First-principles data

formula & symmetry & case & method & remark & result & measured \\
\hline
HO & P4$_1$2$_1$2, tetragonal & - & rev-vdW-DF2 & - & harmonic mean of the directional hole effective masses 5.463 m_0; polycrystalline shear modulus in the Voigt-Reuss-Hill approximation 17.13 GPa; E$_{Hill}$ 41.30 GPa; single-crystal elastic constant C11 67.83 GPa; single-crystal elastic constant C12 11.44 GPa & - \\
CSi$_9$ & Imm2, orthorhombic & - & GFN1-xTB (tight binding) & - & polycrystalline shear modulus in the Voigt-Reuss-Hill approximation 51.81 GPa; E$_{Hill}$ 131.7 GPa; Hill-averaged Poisson ratio 0.271; hardness (Vickers, empirical estimate) 7.823 GPa; aggregate compressional wave velocity V$_P$ 8.532 km s⁻¹; v$_t$ (polycrystal) 4.781 km s⁻¹ & - \\
AgAuSSe & R3m, rhombohedral & - & r2SCAN & - & mean atomic volume 24 Å3/atom & - \\
WO3 & Cmcm & +2.4% uniaxial strain along [001] & r2SCAN & doubtful & harmonic mean of the directional hole effective masses 1.641 m_0 & - \\
rock-salt CrN & - & - & PBEsol & not the ground state & mean atomic volume 8 Å3/atom & volume 8.92 Å³/atom (diffraction) \\
VMo$_3$ & Cmmm, orthorhombic & - & PET-OMat-S (machine-learned potential) & - & mean atomic volume 15 Å3/atom & - \\
Ga5AlP6 & R3 & - & PET-OMat-S (machine-learned potential) & - & mean atomic volume 21 Å3/atom & - \\
ZrVSi2 & Pmmm & - & PET-OMAD-S (machine-learned potential) & without LO-TO splitting & highest Γ-point phonon frequency 408 cm-1 & - \\